First-principles data

## Sn2Sb2Te3S2 in Cm, -1.5% biaxial strain in the (100) plane
DFT (LDA) results
average volume per atom: 28.3 Å3/atom

## C<sub>13</sub>H<sub>11</sub>Br<sub>2</sub>N<sub>2</sub>Sb in Cm, 2 GPa
PET-MAD-S 1.6 (machine-learned potential) results
average volume per atom: 11.0 Å3/atom
measured: C13H11Br2N2Sb (Cm) at ambient pressure: volume = 12.23 Å³/atom (120 K, diffraction)

## MoZrS<sub>2</sub>Te<sub>2</sub> in P-6m2
optPBE-vdW results
average volume per atom: 23.6 Å3/atom

## KBrF<sub>6</sub> in R-3m
DFT (PBEsol) results
average volume per atom: 16.5 Å3/atom

## Cd5MnPt6 in Immm
DFT (PBEsol) results
average volume per atom: 16.3 Å3/atom

## pentaerythritol (C<sub>5</sub>H<sub>12</sub>O<sub>4</sub>), 4 GPa
r2SCAN+D3(BJ) results
average volume per atom: 6.4 Å3/atom
measured: C5H12O4 (I-4) at ambient pressure: volume = 7.49 Å³/atom (15 K, diffraction)

## AuLuSi in P-6m2, uniaxial strain ε = +0.75% along [0001]
DFT (PBEsol) results
average volume per atom: 18.7 Å3/atom
measured: unstrained AuLuSi (P-6m2): volume = 18.79 Å³/atom (diffraction)

## NiAs-type AlP, (11-20) biaxial strain, ε = -0.75%
hybrid DFT (HSE06) results
average volume per atom: 15.7 Å3/atom

## CrCaF<sub>6</sub> in R-3
BEEF-vdW results
average volume per atom: 15.1 Å3/atom
measured: volume = 14.54 Å³/atom (diffraction)

## Co<sub>4</sub>CrHf<sub>5</sub> in P4/mmm
hybrid DFT (HSE06) results
remark: doubtful
average volume per atom: 16.9 Å3/atom

## ZnBa<sub>2</sub>F<sub>6</sub> in I4/mmm, (110) biaxial strain, ε = -1%
hybrid DFT (HSE06) results
average volume per atom: 15.3 Å3/atom

## Os<sub>7</sub>W<sub>6</sub> in R-3m
DFT (r2SCAN) results
average volume per atom: 15.3 Å3/atom

## K<sub>6</sub>AsBi in P-6m2
SevenNet-l3i5 (machine-learned potential) results
average volume per atom: 42.9 Å3/atom

## Cu<sub>5</sub>Ag<sub>3</sub> in P2/m, (001) biaxial strain, ε = -1.5%
EAM (force field) results
average volume per atom: 14.2 Å3/atom

## monoclinic TaInO<sub>4</sub>, (010) biaxial strain, ε = +2%
CHGNet 0.3.0+D3(BJ) (machine-learned potential) results
average volume per atom: 12.5 Å3/atom
measured: unstrained TaInO4 (P2/c): volume = 11.98 Å³/atom (diffraction)

## Sn<sub>8</sub>PdAgNi<sub>4</sub> in C2/m
DFT (PBEsol) results
average volume per atom: 19.1 Å3/atom

## ScHf2TiC4 in P2/m
BEEF-vdW results
average volume per atom: 12.0 Å3/atom

## Zn<sub>4</sub>Li<sub>10</sub>O<sub>9</sub> in P4<sub>2</sub>/nmc, (001) biaxial strain, ε = +1.5%
rigid-ion Morse (force field) results
average volume per atom: 9.7 Å3/atom

## PtSn<sub>2</sub>TaTe<sub>8</sub> in P3m1
r2SCAN+rVV10 results
average volume per atom: 29.5 Å3/atom

## YLiCs<sub>2</sub>I<sub>6</sub> in Fm-3m
DFT (PBEsol) results
average volume per atom: 40.9 Å3/atom

## TaAsP in P2/c, uniaxial strain ε = +0.8% along [010]
DFT (r2SCAN) results
average volume per atom: 17.1 Å3/atom

## NbTaB<sub>3</sub> in Amm2
MACE-MPA-0 (machine-learned potential) results
average volume per atom: 10.2 Å3/atom

## Al<sub>6</sub>MoNb in P4/mmm
DFT (PBEsol) results
average volume per atom: 15.2 Å3/atom

## Ni<sub>3</sub>CoSe<sub>4</sub> in P-43m, (110) biaxial strain, ε = -0.5%
DFT (PBEsol) results
average volume per atom: 17.6 Å3/atom